Computed values

Calculations on the (11-20) surface of YZnAsO [R-3m] (3.9 Å film) with GGA-PBEsol yield a calculated band gap E$_g$ of 1.54 eV. As measured, bulk YZnAsO (P4/nmm) has a band gap of 1.9 eV (optical).